Simulation summary

Q: What does HSE06 give for ordered Ta0.5Nb0.5O2 [No. 12]?
A: The mean atomic volume is 13.5 Å^3/atom.

Task: estimate the r²SCAN result for PuNiC2 [Amm2].
Answer: mean atomic volume 12.7 Å^3/atom

Q: What does r2SCAN+rVV10 give for C4N6 [No. 64]?
A: The mean atomic volume is 13.3 Å^3/atom.
When it is measured, the volume is 14.21 Å³/atom (150 K, diffraction).

Task: estimate the r2SCAN+U result for Ag4Mn3O8 [No. 155].
Answer: mean atomic volume 11.8 Å^3/atom

Q: What does r2SCAN+rVV10 give for Sc4TeS2 [No. 63]?
A: The mean atomic volume is 20.2 Å^3/atom.

Q: What does r²SCAN give for K2Dy(CO3)(PO4) [P21/m]?
A: The mean atomic volume is 16.6 Å^3/atom.

Q: What does r²SCAN give for BiInO4 [No. 65]?
A: The mean atomic volume is 13.4 Å^3/atom.

Task: estimate the r2SCAN+rVV10 result for TlPb3Se4 [No. 65].
Answer: mean atomic volume 28.5 Å^3/atom

Task: estimate the r²SCAN result for Y4C2Cl5 [No. 12] (spin-restricted).
Answer: mean atomic volume 22.3 Å^3/atom

Task: estimate the r²SCAN result for monoclinic ScOF [P21/c].
Answer: mean atomic volume 11.4 Å^3/atom
When ScOF (P21/c) is measured, the volume is 11.46 Å³/atom (diffraction).

Q: What does r²SCAN give for ZrRh6Ge4 [P-6m2]?
A: The mean atomic volume is 15.1 Å^3/atom.

Q: What does r2SCAN+rVV10 give for NaIn5S8 [R-3m]?
A: The mean atomic volume is 22.8 Å^3/atom.